Calculated properties

Q: What does HSE give for GaAlS2Se (space group Cm) (+0.5% biaxial strain in the (100) plane)?
A: The volume per atom is 23.6 Å3/atom.

Task: estimate the GAM result for Ba4Ge2SeS7 (space group P1).
Answer: volume per atom 30.1 Å3/atom

Task: estimate the r²SCAN result for VTi₃C₂Si₂ (space group Pmm2).
Answer: volume per atom 13.2 Å3/atom

Task: estimate the r²SCAN result for Zn₅Se₄Te (space group Imm2).
Answer: volume per atom 23.8 Å3/atom

Task: estimate the r²SCAN result for RbLiTlSb (space group R3m).
Answer: volume per atom 34.2 Å3/atom

Task: estimate the r²SCAN result for Ba₂OsBiO₆ (space group R3̄) (+0.75% strain applied along the [11̄00] axis) (remark: not the ground state).
Answer: volume per atom 15.4 Å3/atom

Q: What does PET-MAD-S 1.6 (machine-learned potential) give for chalcopyrite silver indium telluride (+1.5% strain applied along the [110] axis)?
A: The volume per atom is 34.2 Å3/atom.
In the lab, unstrained AgInTe2 (I-42d) shows a volume of 33.02 Å³/atom (diffraction).

Task: estimate the LDA result for Y₂ZnAl (space group P4/mmm).
Answer: volume per atom 21.5 Å3/atom